compound  space group  system  experiment  functional  remark  result
monoclinic WO3  P21/c, monoclinic  uniaxial strain ε = -1.6% along [001]  -  DFT (PBE)  doubtful: the cells may differ in a second way, such as a distortion that only some of them made, so their differences needn't come from the stated change  hole effective mass mh* harmonically averaged over directions 1.788 mₑ; energy relative to the unstrained structure 0.474 meV/atom; uniaxial stress (tension positive) -0.988 GPa
defect chalcopyrite CdGa2Se4  I-4  +2% biaxial strain in the (110) plane  unstrained CdGa2Se4 (I-4): a = 5.743, c = 10.756 Å (structure refinement); unstrained CdGa2Se4 (thiogallate type (defect chalcopyrite), I-4): density 5.34 g/cm³  DFT (r2SCAN)  -  unit-cell parameter c 11.03 Å; crystallographic density Dx 5.023 g/cm³; average nearest-neighbor distance ⟨dNN⟩ 2.463 Å; min. Cd–1NN distance 2.665 Å; longest Cd–X distance (X = first-shell neighbor) 2.684 Å; strain component in the direction normal to (110) -1.296 %
CaCdAsI  Pmm2, orthorhombic  at 1 gigapascals  -  AM05  -  electron band mass 0.22 mₑ
LiAlS2  P3m1  -  -  DFT (PBE)  -  calculated E_gap 1.51 eV